At the HISS level, sphalerite (zinc sulfide) (-2% uniaxial strain along [001]) shows a computed band gap of 3.9 eV. As measured, unstrained ZnS (F-43m) has a band gap of 3.72 eV (single crystal, 300 K).